Computed values

DFT (PBE) gives Li5CdAg6Sn4 (Fmm2) a volume per atom of 19 A^3/atom.

SCAN predicts that WMo2 (P-3m1) (-1% biaxial strain in the (0001) plane) has a volume per atom of 15 A^3/atom.

As measured, LiZn (Fd-3m) has a volume of 15.14 Å³/atom (diffraction). r2SCAN meta-GGA gives LiZn (Fd-3m) a volume per atom of 14 A^3/atom.

PBE+U predicts that Fe3V2CrO8 (R-3m) has a volume per atom of 11 A^3/atom.

DFT (PBE) predicts that rhombohedral Ge3 Si7 (R3m) has a volume per atom of 21 A^3/atom.

r2SCAN+D3(BJ)-ATM predicts that HfZrO4 (I-4m2) has a volume per atom of 14 A^3/atom.

DFT (PBEsol) gives monoclinic In1 N5 Sc4 (C2/m) (uniaxial [001] strain of -0.8%) a volume per atom of 11 A^3/atom.

DFT (PBEsol) predicts that HfTaO4 (R-3m) has a volume per atom of 10 A^3/atom.

DFT (PBE) predicts that tetragonal Ga1 O6 Pb2 Sb1 (P4/mmm) (+1% (100) biaxial strain) has a volume per atom of 13 A^3/atom.

DFT (PBE) predicts that orthorhombic Mo1 W1 (Ama2) (+3.6% (010) biaxial strain) has a volume per atom of 17 A^3/atom.

SevenNet-0 (machine-learned potential) predicts that monoclinic Ag3 Au2 Cu3 Sn4 (P2/m) has a volume per atom of 19 A^3/atom.

Experiment gives AlF3 (R-3c) a volume of 10.92 Å³/atom (diffraction). WC predicts that cubic AlF3 has a volume per atom of 12 A^3/atom.

PET-OMat-S (machine-learned potential) gives monoclinic Mo5 N8 W3 (Pm) a volume per atom of 10 A^3/atom.

PBE+D3 gives Sn3S5Se (P3m1) a volume per atom of 24 A^3/atom.

PET-OMat-S (machine-learned potential) predicts that CoNiCu (P3m1) (-0.75% biaxial strain in the (10-10) plane) has a volume per atom of 11 A^3/atom.

Measurements on Ru (P63/mmc) find a volume of 13.57 Å³/atom (diffraction). DFT (PBEsol) predicts that body-centered cubic Ru has a volume per atom of 14 A^3/atom.